Calculations on C35Si37 in P3m1, no. 156 with DFT (r2SCAN) yield a cell volume per atom of 11 Å3/atom. Calculations on LiBaP in P63/mmc with r²SCAN+rVV10 yield a cell volume per atom of 25 Å3/atom. Calculations on CaGa in Cmcm, no. 63 with DFT (r2SCAN) yield a cell volume per atom of 26 Å3/atom. Calculations on Al3B20Hf7 in P6/mmm, no. 191 with DFT (PBEsol) yield a cell volume per atom of 9 Å3/atom. With DFT (r2SCAN), we obtain for Ba4Ir4KO24Sr3Ta4 in P-43m, no. 215 a cell volume per atom of 13 Å3/atom. With DFT (r2SCAN), we obtain for Zn12As7Te2 in P1 a cell volume per atom of 22 Å3/atom. With DFT (r2SCAN), we obtain for ordered Sr0.5Ca0.5Sn3 in R-3m, no. 166 a cell volume per atom of 29 Å3/atom. Experiment gives PtSn (P63/mmc) a volume of 19.78 Å³/atom (diffraction). Calculations on niggliite (PtSn) with DFT (PBEsol) yield a cell volume per atom of 20 Å3/atom. Calculations on WRu2Zn in Fm-3m with DFT (PBEsol) yield a cell volume per atom of 14 Å3/atom. Calculations on Cu3WSbSe3 in R3m with DFT (r2SCAN) yield a cell volume per atom of 23 Å3/atom. Calculations on AgCsHfSe2Te in Cmcm, no. 63 with r²SCAN+rVV10 yield a cell volume per atom of 30 Å3/atom. Experimentally, Be3N2 (Ia-3) has a volume of 6.75 Å³/atom (diffraction). Calculations on beryllium nitride (Be3N2) in Ia-3, no. 206 with r²SCAN+rVV10 yield a cell volume per atom of 7 Å3/atom.